First-principles data

Boltzmann equation in PET-MAD, on a structure that the potential relaxed and DFT didn't predicts that germanium oxide (space group Pbcn) (temperature: 300, grain: 20) has an isotropic average of the lattice thermal conductivity κ<sub>l</sub> at 300 K from MLP-based BTE calculations of 28.53 W/m-K, a lattice thermal conductivity (LTC) along the highest-LTC direction, MLFF-based BTE, 300 K of 30.59 W/m-K, a lowest principal lattice thermal conductivity (LTC) at 300 K from a phonon BTE calculation with a machine learning potential (MLP) of 24.68 W/m-K, a lattice thermal conductivity anisotropy ratio κ<sub>max</sub>/κ<sub>min</sub> at 300 K (BTE, machine-learned potential) of 1.24, an orientation-averaged phonon thermal conductivity at 300 K excluding phonon-isotope scattering (BTE with MLIP force constants) of 29.63 W/m-K and a MLIP-BTE average phonon linewidth normalized by frequency at 300 K of 0.85 %. In experiments on GeO2 (P42/mnm), the thermal conductivity is 52.9 W/(m K) (film, 1100 nm, along c, 300 K, time-domain thermoreflectance).